Calculated properties

Compound & Space group & Case & Theory & Remark & Result & measured \\
\hline
BaMoW₂Se₃ & P2₁/m, No. 11 & - & r²SCAN & - & cell parameter a 9.058 angstrom; b-axis lattice constant 4.490 angstrom; lattice parameter c 9.058 angstrom; ρ 8.708 g/cm^3; average nearest-neighbor distance ⟨d_NN⟩ 2.770 angstrom; angle β between the conventional lattice vectors a and c 119.8 ° & - \\
GaInAl₂N₄ & C2/m, No. 12 & under uniaxial strain of +1.5% in the [001] direction & HSE06 & - & cell parameter a 9.959 angstrom; b-axis lattice constant 2.978 angstrom; lattice parameter c 5.300 angstrom; ρ 6.311 g/cm^3; average nearest-neighbor distance ⟨d_NN⟩ 2.055 angstrom; minimum first-shell coordination distance d_min of Al 2.003 angstrom & - \\
C₂H₃AuClN & P2₁/m, No. 11 & P = 0.5 GPa & r2SCAN+D3(BJ) & - & cell parameter a 3.851 angstrom; b-axis lattice constant 6.076 angstrom; lattice parameter c 9.053 angstrom; ρ 4.292 g/cm^3; average nearest-neighbor distance ⟨d_NN⟩ 1.358 angstrom & - \\
MnFe₃Si₄ & R3, No. 146 & +1.6% (0001) biaxial strain & PBEsol & - & cell parameter a 6.371 angstrom; lattice parameter c 7.623 angstrom; ρ 6.225 g/cm^3; average nearest-neighbor distance ⟨d_NN⟩ 2.281 angstrom; minimum first-shell coordination distance d_min of Fe 2.286 angstrom; maximum first-shell Fe–neighbour separation r_max 2.793 angstrom & - \\
SrCF & C2/m, No. 12 & -3% (001) biaxial strain & HSE06 & - & cell parameter a 7.005 angstrom; b-axis lattice constant 3.988 angstrom; lattice parameter c 7.445 angstrom; ρ 3.804 g/cm^3; average nearest-neighbor distance ⟨d_NN⟩ 2.066 angstrom; minimum first-shell coordination distance d_min of C 1.246 angstrom & - \\
Co₉ZnGa₂ & P4/mmm, No. 123 & - & PBEsol & - & cell parameter a 3.535 angstrom; lattice parameter c 10.59 angstrom; ρ 9.227 g/cm^3; average nearest-neighbor distance ⟨d_NN⟩ 2.493 angstrom; minimum first-shell coordination distance d_min of Zn 2.491 angstrom; maximum first-shell Zn–neighbour separation r_max 2.500 angstrom & - \\
NbW₂MoS₈ & P3m1, No. 156 & under uniaxial strain of +1.2% in the [11̄00] direction & r2SCAN+rVV10 & - & cell parameter a 3.238 angstrom; lattice parameter c 24.72 angstrom; ρ 6.060 g/cm^3; average nearest-neighbor distance ⟨d_NN⟩ 2.422 angstrom; minimum first-shell coordination distance d_min of S 2.411 angstrom; maximum first-shell S–neighbour separation r_max 2.455 angstrom & - \\
ordered GaSe₀.₆₂₅S₀.₃₇₅ & P3m1, No. 156 & +2% (0001) biaxial strain & r2SCAN+D3(BJ) & - & cell parameter a 3.763 angstrom; lattice parameter c 31.31 angstrom; ρ 4.536 g/cm^3; average nearest-neighbor distance ⟨d_NN⟩ 2.423 angstrom; minimum first-shell coordination distance d_min of S 2.383 angstrom; maximum first-shell S–neighbour separation r_max 2.385 angstrom & - \\
CaCoAs₂ & P4/nmm, No. 129 & P = 6 GPa & r²SCAN & - & cell parameter a 3.780 angstrom; lattice parameter c 9.776 angstrom; ρ 5.917 g/cm^3; average nearest-neighbor distance ⟨d_NN⟩ 2.558 angstrom; first-shell ⟨d⟩ at the As site 2.648 angstrom & - \\
In₄Ga₂N₃As₃ & P3m1, No. 156 & +1.5% (0001) biaxial strain & r²SCAN & - & cell parameter a 3.850 angstrom; lattice parameter c 18.99 angstrom; ρ 5.895 g/cm^3; average nearest-neighbor distance ⟨d_NN⟩ 2.270 angstrom; minimum first-shell coordination distance d_min of As 2.393 angstrom; maximum first-shell As–neighbour separation r_max 2.669 angstrom & - \\
Pd4InGa5 & Cm & - & r²SCAN & - & cell parameter a 12.90 angstrom; b-axis lattice constant 4.281 angstrom; lattice parameter c 7.435 angstrom; ρ 8.764 g/cm^3; average nearest-neighbor distance ⟨d_NN⟩ 2.572 angstrom; angle β between the conventional lattice vectors a and c 124.9 ° & - \\
Ca₂Pt₂GaSn₃ & Cm, No. 8 & P = 0.5 GPa & r²SCAN & - & cell parameter a 10.78 angstrom; b-axis lattice constant 4.384 angstrom; lattice parameter c 7.352 angstrom; ρ 8.564 g/cm^3; average nearest-neighbor distance ⟨d_NN⟩ 2.779 angstrom & - \\
Nb₂O₅ (diniobium pentoxide) & Pmma, No. 51 & - & r²SCAN & - & cell parameter a 7.365 angstrom; b-axis lattice constant 3.838 angstrom; lattice parameter c 6.182 angstrom; ρ 5.051 g/cm^3; average nearest-neighbor distance ⟨d_NN⟩ 1.929 angstrom; minimum first-shell coordination distance d_min of O 1.913 angstrom & Nb2O5 (phase not stated): density 4.47 g/cm³ (given as specific gravity) \\
cubic CaSiO3 perovskite & Pm-3m & at 3 GPa & HSE06 & - & cell parameter a 3.556 angstrom; ρ 4.291 g/cm^3; average nearest-neighbor distance ⟨d_NN⟩ 1.925 angstrom; minimum first-shell coordination distance d_min of O 1.778 angstrom; maximum first-shell O–neighbour separation r_max 1.778 angstrom; relative volume change -1.192 % & CaSiO3 (perovskite, Pm-3m) at ambient pressure: density 4.23 g/cm³ (298 K) \\
Na₄TeO₅ & I4, No. 79 & - & HSE06 & - & cell parameter a 7.302 angstrom; lattice parameter c 4.854 angstrom; ρ 3.843 g/cm^3; average nearest-neighbor distance ⟨d_NN⟩ 2.054 angstrom & - \\
YSc₂Al₂N₅ & R3m, No. 160 & - & r²SCAN & - & cell parameter a 3.126 angstrom; lattice parameter c 38.26 angstrom; ρ 4.660 g/cm^3; average nearest-neighbor distance ⟨d_NN⟩ 2.188 angstrom; minimum first-shell coordination distance d_min of Al 2.116 angstrom; maximum first-shell Al–neighbour separation r_max 2.144 angstrom & - \\
IrCo & I4₁/amd, No. 141 & - & PBEsol & - & cell parameter a 3.622 angstrom; lattice parameter c 7.417 angstrom; ρ 17.15 g/cm^3; average nearest-neighbor distance ⟨d_NN⟩ 2.561 angstrom & - \\
Hf2Nb3CrN6 & P3m1 & - & PBEsol & - & cell parameter a 3.106 angstrom; lattice parameter c 14.99 angstrom; ρ 10.23 g/cm^3; average nearest-neighbor distance ⟨d_NN⟩ 2.169 angstrom & - \\
NiPtAu₂Ag₄ & Pm, No. 6 & +3% (001) biaxial strain & r²SCAN & - & cell parameter a 5.009 angstrom; b-axis lattice constant 2.944 angstrom; lattice parameter c 9.234 angstrom; ρ 13.41 g/cm^3; average nearest-neighbor distance ⟨d_NN⟩ 2.771 angstrom; minimum first-shell coordination distance d_min of Au 2.708 angstrom & - \\
Mg₂Zn₅O₇ & Imm2, No. 44 & - & PBEsol & - & cell parameter a 3.237 angstrom; b-axis lattice constant 22.58 angstrom; lattice parameter c 4.538 angstrom; ρ 4.882 g/cm^3; average nearest-neighbor distance ⟨d_NN⟩ 1.970 angstrom & - \\
Ba₂IrO₄ & I4/mmm, No. 139 & +2% (001) biaxial strain & r²SCAN & - & cell parameter a 4.103 angstrom; lattice parameter c 13.19 angstrom; ρ 7.938 g/cm^3; average nearest-neighbor distance ⟨d_NN⟩ 2.220 angstrom; minimum first-shell coordination distance d_min of O 2.052 angstrom; maximum first-shell O–neighbour separation r_max 2.055 angstrom & unstrained Ba2IrO4 (K2NiF4-type layered perovskite, tetragonal, I4/mmm): a = 4.03, c = 13.333 Å \\
HgGeSe & P3m1, No. 156 & - & r2SCAN+rVV10 & - & cell parameter a 3.903 angstrom; ρ 7.795 g/cm^3; average nearest-neighbor distance ⟨d_NN⟩ 2.748 angstrom & - \\
WTiMo2Te8 & Imm2 & - & r2SCAN+rVV10 & - & cell parameter a 3.580 angstrom; b-axis lattice constant 28.07 angstrom; lattice parameter c 6.242 angstrom; ρ 7.647 g/cm^3; average nearest-neighbor distance ⟨d_NN⟩ 2.732 angstrom & - \\
RhSn & C2/m & - & r²SCAN & - & cell parameter a 9.612 angstrom; b-axis lattice constant 3.367 angstrom; lattice parameter c 4.410 angstrom; ρ 10.58 g/cm^3; average nearest-neighbor distance ⟨d_NN⟩ 2.700 angstrom; angle β between the conventional lattice vectors a and c 102.8 ° & - \\
Ce₃Co₂Zn₂ & C2/m, No. 12 & P = 9 GPa & r²SCAN & - & cell parameter a 10.91 angstrom; b-axis lattice constant 3.180 angstrom; lattice parameter c 7.330 angstrom; ρ 9.023 g/cm^3; average nearest-neighbor distance ⟨d_NN⟩ 2.509 angstrom; minimum first-shell coordination distance d_min of Ce 2.580 angstrom & - \\
Hf₂SnSe₆ & C2/m, No. 12 & - & r2SCAN+rVV10 & - & cell parameter a 16.83 angstrom; b-axis lattice constant 3.776 angstrom; lattice parameter c 7.694 angstrom; ρ 6.663 g/cm^3; average nearest-neighbor distance ⟨d_NN⟩ 2.657 angstrom; angle β between the conventional lattice vectors a and c 104.6 ° & - \\
PtNiPb₂O₆ & R3, No. 146 & - & r²SCAN & - & cell parameter a 5.578 angstrom; lattice parameter c 13.91 angstrom; ρ 10.16 g/cm^3; average nearest-neighbor distance ⟨d_NN⟩ 2.083 angstrom & - \\
CuO₂F & C222₁, No. 20 & -3% (001) biaxial strain & r2SCAN+D3(BJ) & doubtful & cell parameter a 5.522 angstrom & - \\
YMnSb₂ & P4/nmm, No. 129 & - & PBEsol & - & cell parameter a 4.234 angstrom; lattice parameter c 9.995 angstrom; ρ 7.180 g/cm^3; average nearest-neighbor distance ⟨d_NN⟩ 2.869 angstrom & - \\
rorisite (CaFCl) & P4/nmm & - & HSE06 & - & cell parameter a 3.881 angstrom; lattice parameter c 6.929 angstrom; ρ 3.007 g/cm^3; average nearest-neighbor distance ⟨d_NN⟩ 2.557 angstrom; minimum first-shell coordination distance d_min of Cl 2.963 angstrom; maximum first-shell Cl–neighbour separation r_max 3.415 angstrom & a = 3.894, c = 6.818 Å \\
C₈H₂₄Al₂N₂ & P2₁/c, No. 14 & - & HSE06+D3 & doubtful: two programs disagree under rVV10 & cell parameter a 7.124 angstrom; b-axis lattice constant 12.80 angstrom; lattice parameter c 6.966 angstrom & a = 7.402, b = 12.966, c = 7.288 Å (293 K, X-ray powder diffraction, on the paper's own axes) \\
Ca3Co2O6 & R-3c & - & r²SCAN & - & cell parameter a 9.050 angstrom; lattice parameter c 10.41 angstrom; ρ 4.508 g/cm^3; average nearest-neighbor distance ⟨d_NN⟩ 2.039 angstrom & a = 9.079, c = 10.381 Å \\